Formula; Space group; System; Functional; Theoretical electronic band gap [eV]; lab value
ZrHfO4; I41/a; lattice fixed to that of ZrGeO4; PBE0@PBE; 7.1; -
rock-salt NbC; -; -; LDA; 0.0; band gap 0 eV (a metal, no gap)
WRhCo2; P4/mmm; lattice fixed to that of TaRhCo2; PBEsol; 0.0; -
AlBNAs; R3m; -; HSE06; 1.0; -
InAsAlP3; P3m1; -; RPBE; 0.0; -
TaWTiRu; F-43m; -; LDA; 0.0; -
rhombohedral AlF3; -; -; HSE06; 10.2; band gap 11.0 eV (approximate value)
L12 HfAl3; -; -; r²SCAN; 0.0; HfAl3 (I4/mmm): band gap 0 eV (metallic, no gap)
tetragonal BaO2; I4/mmm; -; HSE06@PBE; 4.0; -
Ag2S; Pn-3m; -; PBEsol; 1.7; Ag2S (P21/c): band gap 1.03 eV
O3-NaRhO2; R-3m; -1.5% biaxial strain in the (0001) plane; HSE06@PBE; 3.2; unstrained NaRhO2 (R-3m): band gap 1.8 eV (298 K, UV-vis diffuse reflectance)
D022 VAl3; -; +2% (001) biaxial strain; PW91; 0.0; -